Simulation summary

| formula | symmetry | system | theory | remark | result | measured |
|---|---|---|---|---|---|---|
| Ru4Rh3 | P63/m | neutral Rh-on-Ru antisite (next to 5 Rh and 7 Ru), 28-atom cell, Ru-rich | r²SCAN+SOC | doubtful: it includes the strain energy of another functional's geometry | defect formation energy 0.09 eV | - |
| In<sub>3</sub>La<sub>3</sub>Pt<sub>2</sub>Rh | P-62m, hexagonal | (10-10) surface plane, 6.6 Å thick | r2SCAN meta-GGA | - | mean distance to the nearest neighbour 2.857 Å; distance between the film's outermost nuclei 5.128 Å; shortest distance between two atoms 2.678 Å | - |
| akimotoite (MgO<sub>3</sub>Si) | - | Ru at the Mg position, substituted fraction x = 1/14 | HSE06 hybrid DFT | - | theoretical widest gap near the Fermi level 4.618 eV; theoretical gap between filled and empty levels 4.618 eV | undoped MgO3Si (enstatite, Pbca): band gap = 8.8 eV (300 K, normal-incidence specular reflectance) |
| B8 AlAs | - | Re at the Al position, substituted fraction x = 1/36 | rev-vdW-DF2 | doubtful | substitution energy 1.99 eV | - |
| BiInMg | F-43m, cubic | (110) surface plane, 7.4 Å thick | HSEsol | doubtful: it includes the strain energy of another functional's geometry | surface energy 0.57 J/m² | - |
| H<sub>2</sub>Sr<sub>2</sub>Te | I4/mmm, tetragonal | - | N12-SX | - | theoretical smallest direct gap 2.599 eV | - |
| Ge<sub>6</sub>Ir<sub>4</sub>Y | I-42m, tetragonal | neutral Ge vacancy (site 1 of 2), 33-atom supercell | HSE06 hybrid DFT | - | density of states within about 0.4 eV of the Fermi level 0.145 states/eV per atom | - |
| MnSnTe<sub>4</sub>Tl<sub>2</sub> | I-42m, tetragonal | (100) surface plane, 8.4 Å thick | DFT (PBEsol) | not the ground state | largest spin moment on one atom 4.255 μB | - |
| AgIn12Bi6 | R-3 | (0001) surface, 9.2 Å film | HSE06 hybrid DFT | - | density of states within about 0.2 eV of the Fermi level 0.369 states/eV per atom | - |
| chalcopyrite As<sub>2</sub>GeZn | I-42d, tetragonal | Pb at the Ge position, substituted fraction x = 1/10 | DFT (PBEsol) | - | substitution energy 0.73 eV | - |
| beta-AgAlO<sub>2</sub> | - | Cu at the Al position, substituted fraction x = 1/8 | mBEEF | - | net spin moment of the cell 2 μB; largest spin moment on one atom 0.940 μB | - |
| AlAs<sub>2</sub>Ga<sub>3</sub>N<sub>2</sub> | Cm, monoclinic | (010) surface plane, 3.5 Å thick | DFT (PBEsol) | - | surface energy 0.19 J/m² | - |
| FeSe<sub>2</sub>Tl | C2/m, monoclinic | - | DFT (PBEsol) | not the ground state; doubtful | volume 22.9 Å³ per atom | volume = 25.75 Å³/atom (diffraction) |
| X1-Lu<sub>2</sub>O<sub>5</sub>Si | - | - | r2SCAN meta-GGA | - | energy of formation -3.61 eV per atom | - |
| 6H-ZnS | P63mc | - | HSE06 hybrid DFT | - | theoretical widest gap near the Fermi level 3.315 eV; theoretical gap between filled and empty levels 3.315 eV | band gap = 3.84 eV (6H) |
| CuRhTi<sub>6</sub> | I4/mmm, tetragonal | (100) surface plane, 10.6 Å thick | HISS | doubtful: it includes the strain energy of another functional's geometry | surface energy 2.01 J/m² | - |